Calculated properties

formula; symmetry; case; experiment; theory; remark; result
ZnCd3SeS2Te; Cm; -; -; PET-OMat-S (machine-learned potential); -; bulk modulus 47 GPa
V₂TiC; Cmcm; -; -; HSE06; without LO-TO splitting; highest zone-center phonon frequency 565 cm⁻¹
Ni₄Co₄AsP₃; I4mm; at a pressure of 2.5 GPa; -; r2SCAN; -; change in volume -1.186 %
SnGe5C2; R3m; +1.5% biaxial strain in the (0001) plane, other dimensions held; -; PET-OMAD-S (machine-learned potential); without LO-TO splitting; highest zone-center phonon frequency 820 cm⁻¹
SnMoS3Te; P3m1; at 4 GPa; -; HSE06+D3(BJ); -; calculated band gap 0.0 eV
PbSn₂Ta₉; C2/m; -3.6% (100) biaxial strain; -; PET-OMAD-S (machine-learned potential); -; "energy relative to the unstrained cell 19.46 meV/atom; mean in-plane stress, positive in tension -2.764 GPa"
AlInGa2N2As2; Pm; -; -; HSE06; -; volume 17 Å³ per atom
Ga₂ZnGeN₄; Pmm2; in the ZnGa₂SnN₄ lattice; unstrained Ga2ZnGeN4 (alloy, P63mc): band gap = 3.02 eV; LDA; -; calculated smallest direct gap 0.339 eV